[RS-DDH] Cs2HgClBr3 (space group Immm): calculated band gap = 3.1 eV
[PBEsol] TiV2Cu (space group F-43m): volume = 13 Å³/atom
[AM05] MgZn2O3 (space group I-4m2): calculated smallest direct gap = 1.563 eV; vs lab value: MgZn2O3 (alloy, P63mc): band gap = 3.99 eV (film, optical transmission)
[vdW-DF-C09] Rb2MgCdF6 (space group Fm-3m), +1.5% biaxial strain in the (001) plane: energy relative to the unstrained cell = 2.986 meV/atom, mean in-plane stress, positive in tension = 2.049 GPa
[HSE06] Na2S5 (space group C2/m): calculated smallest direct gap = 2.240 eV, hole mass (harmonic mean over directions) = 0.521 m_e
[PBEsol+SOC] TiFeCoSi (space group F-43m): net moment = 0.2 μB/atom; vs lab value: saturation moment per atom = 0.3108 μB (magnetometry)
[LDA] Mg3Pt2CuGa3 (space group P-62m) (remark: doubtful): density of states within about 0.2 eV of the Fermi level = 0.382 states/eV per atom
[r²SCAN] SrPbTi2O6 (space group Pmm2): energy of formation = -3.0 eV/atom